PbHgTe2 [C2/m], C2/m order
functional: DFT-PBEsol
a-axis length: 7.585 angstrom
b: 13.28 angstrom
c: 7.593 angstrom
volumetric mass density: 9.143 g/cm3
average nearest-neighbor distance: 3.047 angstrom
angle between the a and c axes of the conventional cell: 109.1 °

ordered CdS0.5Se0.5 [No. 59]
functional: DFT-r2SCAN
a-axis length: 3.938 angstrom
b: 5.584 angstrom
c: 7.889 angstrom
volumetric mass density: 6.430 g/cm3
average nearest-neighbor distance: 2.745 angstrom

Sn2Cu5S7 [No. 5], +1.2% biaxial strain in the (100) plane
functional: DFT-r2SCAN
a-axis length: 11.90 angstrom
b: 5.454 angstrom
c: 8.603 angstrom
volumetric mass density: 4.694 g/cm3
average nearest-neighbor distance: 2.311 angstrom
shortest Cu–neighbor distance in the first coordination shell: 2.283 angstrom
lab value: Sn2Cu5S7 (C2): a = 12.058, b = 5.406, c = 8.503 Å (293 K, synchrotron powder diffraction, on the paper's own axes)

Cu2HgSiSeTe3 [Cm], Cm order with 67% unlike pairs
functional: DFT-r2SCAN
a-axis length: 8.561 angstrom
b: 8.587 angstrom
c: 7.162 angstrom
volumetric mass density: 6.377 g/cm3
average nearest-neighbor distance: 2.494 angstrom